Computed values

DFT (PBEsol) run on Ba2ZrGeO6 in I4/mmm finished: atomic volume = 13.1 Å³/atom
HSE06 hybrid DFT run on Ti5NbC3 in No. 157 finished: atomic volume = 13.2 Å³/atom
DD-r2SCANH run on arsenic sulfoiodide (AsSI) in No. 2 finished: calculated direct band gap = 2.231 eV
RPA@r2SCAN run on Mg2NiPdO6 in No. 146 finished: formation energy from the elements = -1.57 eV per atom
HSE06 hybrid DFT run on VZrInAl in No. 99 finished: formation energy from the elements = -0.21 eV per atom
HSE06 hybrid DFT run on Ti2MoGe6 in No. 21, (001)-plane biaxial strain: +0.5% finished: calculated energy gap = 0.00 eV
r2SCAN meta-GGA run on HfCr4Al3 in No. 123 finished: net magnetization = 1.32 μB per atom
r2SCAN+D3(BJ) run on WV2MoSe8 in Cm, -2.4% biaxial strain in the (100) plane, other dimensions held finished: average nearest-neighbor distance = 2.460 Å, minimum first-shell distance around V = 2.403 Å, longest center-to-vertex distance in the V coordination polyhedron = 2.472 Å
r2SCAN meta-GGA run on Ca2MoSeO8 in I-4, +1.8% shear strain between [110] and [001] finished: E_strained − E_unstrained = 0.528 meV per atom, shear stress = 0.719 GPa
SevenNet-0 (machine-learned potential) run on MgZr4Co5 in P4/mmm finished: Hill-averaged shear modulus G_H = 23.71 GPa, Hill-averaged Young's modulus = 67.14 GPa, c11 = 155.5 GPa, c12 = 118.3 GPa, c13 = 120.9 GPa, c33 = 164.5 GPa
MS2 run on Cs2MgGe in No. 63, keeping the Cs2MgPb lattice (remark: doubtful: the gap is so narrow that the bands may be crossed or inverted) finished: calculated direct band gap = 0.075 eV
PBEsol+DMFT run on RuPt4Ni3 in I4/mmm finished: highest long-lived on-site d-electron moment in the paramagnetic (PM) phase = 0.443 μ_B, highest instantaneous on-site magnetic moment of the d electrons = 1.639 μ_B, QP mass enhancement = 1.652
MACE-MPA-0 (machine-learned potential) run on Nb5Ir in No. 65 finished: Hill-averaged shear modulus G_H = 60.69 GPa, Hill-averaged Young's modulus = 167.0 GPa, ν (Hill average) = 0.376, longitudinal wave velocity of the polycrystalline aggregate = 5.409 km s⁻¹, speed of sound (shear waves, polycrystal) = 2.413 km s⁻¹, Debye temperature from elastic constants = 312.6 K
PBEsol+D3 run on KAuTeSe2 in C2/c finished: formation energy from the elements = -0.36 eV per atom
DFT-LDA run on SiHBr3 in No. 173 (remark: without LO-TO splitting) finished: highest optical phonon frequency at Γ = 2230 cm^-1
GFN1-xTB (tight binding) run on Ag7Ge in Fm-3m, -0.5% biaxial strain in the (001) plane finished: E_strained − E_unstrained = 0.071 meV per atom, mean in-plane stress σ_∥ (positive = tensile) = -0.218 GPa
DFT (PBEsol) run on KFeSe2 in C2/c, +1.5% biaxial strain in the (001) plane, other dimensions held finished: hole effective mass m_h* harmonically averaged over directions = 0.964 m_0, largest atomic spin magnetic moment = 2.726 μ_B, E_strained − E_unstrained = 1.373 meV per atom, mean in-plane stress σ_∥ (positive = tensile) = 0.616 GPa; vs experiment: unstrained KFeSe2 (C2/c): ordered moment 3 μB (powder, for Fe, neutron diffraction)
DFT (PBEsol) run on Al6N2P3As in No. 156 finished: Hill-averaged shear modulus G_H = 42.32 GPa, Hill-averaged Young's modulus = 111.1 GPa, c11 = 148.7 GPa, c12 = 71.88 GPa, c13 = 61.51 GPa, c33 = 206.2 GPa
DFT-LDA run on MgZrNi2Sb2 in No. 160 finished: atomic volume = 17.8 Å³/atom
AM05 run on LaHgPb in P63mc finished: N(E) within ~0.2 eV of E_F = 0.614 states/eV per atom
DFT (PBEsol) run on Rh2Pt3Cu2 in R3m, at 16 GPa finished: atomic volume = 13.0 Å³/atom
DSH run on HfSn2O6 in P-31m finished: calculated direct band gap = 5.746 eV
EAM (force field) run on MgTi3Fe8 in No. 160 finished: atomic volume = 13.7 Å³/atom
rVV10 run on C26H12S8 in No. 2, at 1 GPa finished: calculated direct band gap = 1.233 eV
GW (G0W0 from r2SCAN) run on Li2Ba2BiSb in No. 74, (001)-plane biaxial strain: +2% finished: calculated energy gap = 0.91 eV
DFT-LDA run on C2Br3N in No. 36, at 3 GPa finished: atomic volume = 18.4 Å³/atom
DFT (PBEsol) run on BePbHgSe3 in No. 8 finished: atomic volume = 26.4 Å³/atom
HSE06 hybrid DFT run on Cd4Mg2SeTe5 in No. 8, keeping the Hg4Mg2SeTe5 lattice finished: calculated energy gap = 1.89 eV
r2SCAN+D3(BJ) run on C16H11BrO in P21/c, at 1.5 GPa finished: hole effective mass m_h* harmonically averaged over directions = 3.147 m_0
r2SCAN meta-GGA run on Ti5Si in No. 65 finished: bulk modulus K = 128 GPa
PET-MAD-S 1.6 (machine-learned potential) run on BaMgBiF in P4/nmm (remark: without LO-TO splitting) finished: highest optical phonon frequency at Γ = 272 cm^-1
PET-OMAD-S (machine-learned potential) run on CdGa4P4S in No. 160, (10-10)-plane biaxial strain: +0.75% finished: atomic volume = 21.1 Å³/atom